Computed values

compound	symmetry	case	method	compression modulus [GPa]	experimental value
tetragonal Hf2CN	No. 123	-	PET-OMAD-S (machine-learned potential)	246	-
rock-salt YS	No. 225	under 1.5 GPa	PET-OMAD-S (machine-learned potential)	104	YS (Fm-3m): bulk modulus = 93 GPa (powder, high-pressure energy-dispersive XRD)
trigonal Al3NP2	No. 156	-	PBEsol	102	-
monoclinic GeO2	No. 9	-	PBEsol	25	GeO2 (rutile, P42/mnm): bulk modulus = 258 GPa (K' fixed at 7)
trigonal In2AlN3	No. 164	-	PBEsol	201	-
L12 ScPd3	No. 221	-	PET-OMAD-S (machine-learned potential)	147	-
B3 ZnO	-	-	PET-OMAD-S (machine-learned potential)	143	ZnO (wurtzite, P63mc): bulk modulus = 143 GPa
bcc V	-	-	PBEsol	198	bulk modulus = 155 GPa (298 K)
rock-salt CsCl	No. 225	-	LDA	20	CsCl (Pm-3m): bulk modulus = 18.2 GPa (isothermal, zero pressure)
tetragonal NbIrCo2	No. 123	-	PBEsol	289	-
tetragonal ordered Ta0.5Nb0.5B	No. 123	-	PBEsol	259	-
trigonal ordered In0.5Ga0.5P	No. 156	-	PBEsol	73	-